Calculated properties

compound	space group	case	theory	remark	result	observed
BaO(100)/hexagonal Si3N4(10-10) interface	-	-	r²SCAN+rVV10	-	interfacial dipole shift -3.89 eV	-
SnIr5Ca2Si2	P4/mbm, #127	-	r2SCAN meta-GGA	-	silicon electric field gradient (EFG) asymmetry parameter 0.52	-
NbMn2Pt3	P4/mmm	-	r²SCAN with spin–orbit coupling	-	Nb orbital moment for magnetization along the c axis -0.023 μB; Mn orbital moment for magnetization along the c axis 0.023 μB; μ_orb of Nb (spins ∥ [110]) 0.006 μB; μ_orb of Mn (spins ∥ [110]) 0.023 μB	-
Pd3IrSr2As4	P-4m2, #115	-	r2SCAN meta-GGA	-	unsigned quadrupole coupling constant (QCC) of Ir 109 MHz; highest nuclear quadrupole resonance frequency of iridium 54.4 MHz	-
Au3Zr2Sc	Cmmm, #65	-	r2SCAN meta-GGA	-	Curie-Weiss temperature θ_CW 90 K	-
Au3K2FrSb2	R-3m, #166	-	r²SCAN+rVV10	-	principal component of the electric field gradient at the gold site -41.9 ×10²¹ V/m²; gold electric field gradient (EFG) asymmetry parameter 0.11; unsigned quadrupole coupling constant (QCC) of Au 554 MHz; highest nuclear quadrupole resonance frequency of gold 277 MHz	-
CuAg2Rb3Cl8	C2/m, #12	-	r²SCAN+U+rVV10	-	shortest Cu–Cl bond length 2.23 Å; shortest Ag–Cl bond length 2.35 Å; shortest Rb–Cl bond length 3.13 Å	-
In(101)–LiAlO2(100) (γ-LiAlO2 type) interface	-	-	r²SCAN+rVV10	-	separation between the metal and substrate slabs 2.58 Å	-
CuFeO	P4/nmm	-	r2SCAN meta-GGA	-	Curie-Weiss temperature θ_CW -164 K	-
Mg2MoO7Se	P21, #4	-	r2SCAN meta-GGA	-	single-axis rms displacement u_rms (Mg, 298 K) 0.093 Å; single-axis rms displacement u_rms (Mo, 298 K) 0.088 Å; single-axis rms displacement u_rms (Se, 298 K) 0.088 Å; single-axis rms displacement u_rms (O, 298 K) 0.115 Å	-
CuLa3GeS7	P63, #173	-	r²SCAN with spin–orbit coupling	-	intrinsic a-axis thermopower at 900 K -576 μV K⁻¹; Seebeck tensor component S_cc at 900 K without doping -1135 μV K⁻¹	-
β-FeSe	P4/nmm, #129	(001) face, Se-terminated, with 2 Fe beneath, from the bulk band edges	HSE06 hybrid DFT	-	E_vac − E_VBM 5.69 eV	-
CsOH·2H2O	Pca21, #29	Ba incorporated on the Cs sublattice, Wyckoff position 4a at (0.15, 0.4, 0.39), chemical potentials most favourable to the defect	r²SCAN with HSE06 band edges	further charges may be stable	defect formation energy with E_F halfway between the VBM and CBM 0.64 eV	-
hexagonal Co3N	-	-	r2SCAN meta-GGA	-	rms displacement of Co along c at 298 K 0.069 Å; Co RMS displacement ⊥ c at 298 K 0.069 Å; rms displacement of N along c at 298 K 0.067 Å; N RMS displacement ⊥ c at 298 K 0.069 Å	-
Tc2Ba4Na2O11	Amm2, #38	-	r²SCAN shifted to the HSE06 gap	-	coefficient of direct absorption for 589 nm light 5.2 per μm; η_max of an ideal 0.5 μm thick solar cell (direct transitions only) 19.0 %	-
VW2MnB4	Pmm2	-	r²SCAN with spin–orbit coupling	-	orbital moment μ_L of V for b-axis magnetisation 0.015 μB	-
IrNi2	Immm, #71	-	r2SCAN meta-GGA	-	principal component of the electric field gradient at the iridium site -6.88 ×10²¹ V/m²; iridium electric field gradient (EFG) asymmetry parameter 0.24	-
Ba3Lu4O9	R32	-	GW (G0W0 from r²SCAN)	-	calculated E_g^dir 5.21 eV; quasiparticle renormalization factor Z at the CBM 0.84; calculated band gap with SOC 5.03 eV; calculated minimum direct band gap with spin-orbit coupling 5.03 eV	Ba3Lu4O9 (R3): band gap 5.64 eV (powder, diffuse reflectance)
GaSr3P3	Cmce, #64	-	HSE06 with spin–orbit coupling	-	intrinsic carrier concentration at 600 K 9.1e+13 per cm³	-
Ti3Zn2O8	P4332, #212	H interstitial	DD-RSH-CAM	further charges may be stable	trap depth E_c − E_t (0/+1) 1.28 eV	-
In2BeCl4	I-42m, #121	-	r²SCAN+rVV10 shifted to the HSE06 gap	-	direct absorption edge (α = 10 μm⁻¹) 1.18 eV; coefficient of direct absorption for 589 nm light 19 per μm	-
MnCuS2	I-42d, #122	-	r²SCAN with spin–orbit coupling	-	Mn orbital moment for magnetization along the c axis 0.003 μB; S orbital moment for magnetization along the c axis -0.002 μB; orbital moment per Mn atom (M ∥ a) 0.002 μB; orbital moment per S atom (M ∥ a) -0.003 μB	-
IrCrSrO6	P312, #149	-	r2SCAN meta-GGA	-	principal component of the electric field gradient at the iridium site 12.0 ×10²¹ V/m²; iridium electric field gradient (EFG) asymmetry parameter 0.66; unsigned quadrupole coupling constant (QCC) of Ir 237 MHz; highest nuclear quadrupole resonance frequency of iridium 127 MHz	-
GaAu3Ca	Pa-3, #205	197Au Mössbauer spectroscopy	r2SCAN meta-GGA	-	quadrupole splitting ΔE_Q of Au -2.13 mm/s; principal component of the electric field gradient at the gold site -19.4 ×10²¹ V/m²; gold electric field gradient (EFG) asymmetry parameter 0.47	-